First-principles data

We ran HSE06 on MgLa2ZrO6 in R3, #146 and found that its V/N is 13.2 A^3/atom.

We ran CHGNet 0.3.0 (machine-learned potential) on NbVB8 in C2/m (at 6 GPa) and found that its V/N is 8.1 A^3/atom.

We ran r2SCANh on AgZnInSe3 in Cm and found that its V/N is 26.1 A^3/atom.

We ran PET-MAD-S 1.6 (machine-learned potential) on Mg2GeSe4 in Fd-3m (at 1.5 GPa) and found that its V/N is 22.5 A^3/atom.

When SnSiGe2 in P3m1, #156 (ε_[1-100] = +4.5%, uniaxial) is calculated with r2SCAN, the V/N is 25.6 A^3/atom.

When TaPdGeSi in Pmn21, #31 is calculated with HSE12, the V/N is 15.9 A^3/atom.

Experimentally, TiS2 (P-3m1) has a volume of 19.14 Å³/atom (diffraction). We ran PBEsol on TiS2 in C2/m, #12 and found that its V/N is 18.2 A^3/atom.

When Y2Sc3In2N7 in R3m, #160 (-1.5% isotropic strain within the (0001) plane) is calculated with r2SCAN, the V/N is 12.4 A^3/atom.

When ZnSc2SnN4 in I-4, #82 is calculated with r2SCAN, the V/N is 14.0 A^3/atom.

When NbRhNi in I4mm, #107 is calculated with PBEsol, the V/N is 13.9 A^3/atom.

We ran HSE06 on Ga4SbAs3 in Cm, #8 and found that its V/N is 24.4 A^3/atom.

When InGa4As4Sb in R3m is calculated with r2SCAN, the V/N is 25.1 A^3/atom.

In experiments on TeO2 (P41212), the volume is 14.66 Å³/atom (diffraction). When TeO2 in Fdd2, #43 is calculated with PET-MAD-S 1.6 (machine-learned potential), the V/N is 15.9 A^3/atom.

When Li2Nb2Se3S in P3m1, #156 (ε_[11-20] = +1.5%, uniaxial) is calculated with PET-OMAD-S+D3(BJ) (machine-learned potential), the V/N is 16.2 A^3/atom.

We ran SevenNet-0 (machine-learned potential) on Ti2Pt2GeSi in R3m, #160 (ε_[0001] = -2.25%, uniaxial) and found that its V/N is 17.5 A^3/atom.

When BaCaI4 in Cmmm, #65 is calculated with MACE-MPA-0 (machine-learned potential), the V/N is 50.8 A^3/atom.

We ran HSE06 on WHfMoO6 in P1, #1 (remark: not the ground state) and found that its V/N is 18.6 A^3/atom.

When Ta2VRh in P4/mmm, #123 is calculated with OFR2, the V/N is 15.5 A^3/atom.

In experiments on EuBi2O4I (P4/mmm), the volume is 18.52 Å³/atom (diffraction). When EuBi2O4I in P4/mmm, #123 is calculated with LDA+U, the V/N is 17.9 A^3/atom.

As measured, unstrained BaB2HfO6 (R3c) has a volume of 13.00 Å³/atom (295 K, diffraction). We ran r2SCAN on BaB2HfO6 in R-3 (+2% uniaxial strain along [11-20]) and found that its V/N is 13.1 A^3/atom.

As measured, TaPd2 (Immm) has a volume of 15.36 Å³/atom (diffraction). We ran HSE06 on TaPd2 in Immm, #71 and found that its V/N is 15.5 A^3/atom.

As measured, unstrained LaScO3 (Pnma) has a volume of 13.31 Å³/atom (diffraction). When orthorhombic LaScO3 (+1.6% isotropic strain within the (001) plane) is calculated with r2SCAN+SOC, the V/N is 13.6 A^3/atom.

We ran r2SCAN on Ba3SrAg4Se6 in Cm and found that its V/N is 27.9 A^3/atom.

When La2RuAg in P21/m is calculated with vdW-DF-C09, the V/N is 24.9 A^3/atom.